Q: What does r2SCAN meta-GGA give for ZnAlB4 (space group Immm)?
A: The atomic volume is 8.7 Å³/atom.

Task: estimate the GGA-PBEsol result for Al5PBi2Sb2 (space group R3m) (+1.6% (0001) biaxial strain).
Answer: atomic volume 29.0 Å³/atom

Q: What does r2SCAN+rVV10+SOC give for NbF4 (space group I4/mmm) (-2% uniaxial strain along [100])?
A: The atomic volume is 12.7 Å³/atom.

Q: What does r2SCAN meta-GGA give for A15 V3Sn?
A: The atomic volume is 15.0 Å³/atom.
Experimentally, it has a volume of 14.99 Å³/atom (diffraction).

Q: What does PET-OMat-S (machine-learned potential) give for ordered Mg0.25Zn0.75O (space group Cmmm)?
A: The atomic volume is 10.1 Å³/atom.

Task: estimate the SevenNet-0 (machine-learned potential) result for PbCd5Te6 (space group R3).
Answer: atomic volume 38.1 Å³/atom

Q: What does HSE06 hybrid DFT give for MgAg2SiSe4 (space group I-4)?
A: The atomic volume is 25.3 Å³/atom.

Task: estimate the r2SCAN meta-GGA result for Ca2RuH6 (space group Fm-3m).
Answer: atomic volume 10.3 Å³/atom

Q: What does SOGGA give for Sn4PbGeS2Te4 (space group Cm)?
A: The atomic volume is 27.5 Å³/atom.

Task: estimate the PET-OMAD-S (machine-learned potential) result for CuAlTe2 (space group R3m) (uniaxially strained by +4.5% along [1-100]).
Answer: atomic volume 27.5 Å³/atom

Q: What does Stillinger-Weber (force field) give for Cd4Zn3S5Te2 (space group R3m) (+0.5% biaxial strain in the (0001) plane)?
A: The atomic volume is 24.9 Å³/atom.

Q: What does DFT-LDA give for Cs2Sn2Cl5I (space group Amm2)?
A: The atomic volume is 34.0 Å³/atom.